Compound  Symmetry  Case  Theory  Remark  Result  measured
ordered NbW₀.₅Mo₀.₅  C2/m, no. 12  -  HSE06  -  minimum optical phonon frequency ω_min at the Γ point (imaginary modes negative) 153.6 cm-1  -
BiLiCs₂Cl₆  Fm3̄m, no. 225  -  GGA-PBEsol  -  calculated direct gap Eg,dir 3.912 eV  -
LiScBa₂O₄  P4/mmm, no. 123  -  GGA-PBEsol  -  average electron effective mass 0.52 mₑ  -
LiO2Cl  Cmcm  at 1 GPa  LDA  -  minimum optical phonon frequency ω_min at the Γ point (imaginary modes negative) 62.72 cm-1  -
SnAu₂Sb  R3̄m, no. 166  -  r²SCAN  -  minimum optical phonon frequency ω_min at the Γ point (imaginary modes negative) 81.49 cm-1  -
Cd₂Cu₂Ba₂S₅  C2/m, no. 12  -  HSE06  -  formation energy -1.22 eV per atom  -
MnAlSi  I4mm  -  r²SCAN  doubtful  harmonic average of the effective mass of holes over crystal directions 1.097 mₑ  -
ordered W₀.₂Mo₀.₈  C2/m, no. 12  -  GGA-PBEsol  -  electronic DOS in a window of about ±0.2 eV centered on the Fermi energy 0.607 states/eV per atom  -
MoCrLa₂O₈  C2, no. 5  -  r²SCAN  doubtful  average electron effective mass 2.37 mₑ  -
Ba3Sc4O9  R-3  -  HSE06  -  calculated VBM–CBM gap 5.09 eV  -
SnMnTl₂Te₄  I4̄2m, no. 121  -  r2SCAN+rVV10  -  magnetic moment per atom 0.00 μB/atom  -
In4AsBi3  P-43m  -  HISS  -  calculated VBM–CBM gap 0.00 eV  -
CuCo₄Lu₅  P4/mmm, no. 123  -  PET-OMat-S (machine-learned potential)  without LO-TO splitting  highest optical phonon frequency at Γ 172 cm-1  -
GaInS₃  Cmc2₁, no. 36  -2% [100] uniaxial strain  r2SCAN+D3(BJ)-ATM  -  calculated VBM–CBM gap 2.38 eV  unstrained GaInS3 (P61): band gap = 2.73 eV (imaging spectroscopic ellipsometry)
Mg3HgO4  Pmmm  -  r2SCAN0  -  calculated direct gap Eg,dir 3.873 eV  -
Co₉Ti₂Ta  P3̄m1, no. 164  -  GGA-PBEsol  -  polycrystalline transverse sound velocity 3.626 km/s; elastic-constant Debye temperature TD 537.9 K  -
InGaP2  P3m1  -  DSH  -  calculated direct gap Eg,dir 1.541 eV  Ga0.5In0.5P (alloy, F-43m): band gap = 1.9 eV (298 K, direct, random alloy (disordered Ga/In))
PtRh₂W₃  P3m1, no. 156  -  r²SCAN  -  (ρλ)_c 18.62 10⁻¹⁶ Ω m²  -
GeCdSn2SbAs3  Cm  -  PET-OMat-S (machine-learned potential)  without LO-TO splitting  highest optical phonon frequency at Γ 228 cm-1  -
ordered HgS₀.₂₅Se₀.₂₅Te₀.₅  P4̄2m, no. 111  -  PBEsol+D3  -  formation energy -0.16 eV per atom  -
OsScNaH₆  F4̄3m, no. 216  with the lattice vectors of NaLaOsH₆  LDA  -  calculated direct gap Eg,dir 2.141 eV  -
InHgNaBr₆  P312, no. 149  -  r²SCAN  -  static relative permittivity 10.0  -
Li6S2Se  I4/mmm  -  MN12-SX  -  calculated VBM–CBM gap 3.97 eV  -
Ga₅InSb₆  P31m, no. 157  -  r²SCAN  -  D_calc 5.545 g/cm3; ⟨dNN⟩ 2.667 angstrom; cell parameter a 7.569 angstrom; c-axis lattice parameter 7.206 angstrom; average distance from the Sb site to its 4 nearest neighbors 2.686 angstrom  -
hexagonal GeSb4Te7  P-3m1  -0.75% uniaxial strain along [11-20]  r2SCAN+rVV10  without LO-TO splitting  highest optical phonon frequency at Γ 176 cm-1  -
ordered Mg₀.₂₅Cd₀.₅Hg₀.₂₅S₀.₂₅Se₀.₇₅  Pm, no. 6  -  GGA-PBEsol  -  average volume per atom 26.9 Å³/atom  -
Al₄Pt  R3̄m, no. 166  -  r2SCAN-L  -  average volume per atom 15.6 Å³/atom  -
chalcopyrite silver thioaluminate  -  -  HSE06  -  D_calc 3.860 g/cm3; ⟨dNN⟩ 2.340 angstrom; cell parameter a 5.742 angstrom; c-axis lattice parameter 10.39 angstrom; mean separation ⟨d⟩ between sulfur and its 4 closest neighbors 2.419 angstrom  density = 3.94 g/cm³ (chalcopyrite), a = 5.707, c = 10.28 Å (chalcopyrite, 298 K)
RbBaSb  P4/nmm  -  MGGAC  doubtful  harmonic average of the effective mass of holes over crystal directions 1.369 mₑ  -
SnMoScN  P3̄m1, no. 164  -  r2SCAN-L  -  electronic DOS in a window of about ±0.2 eV centered on the Fermi energy 0.573 states/eV per atom  -
Mo3Rh2Pt  P4/mmm  -  HSE06  -  average volume per atom 14.5 Å³/atom  -
strontium dioxide  Immm, no. 71  -  HSE06+BSE  -  lowest direct exciton binding energy 2.005 eV  -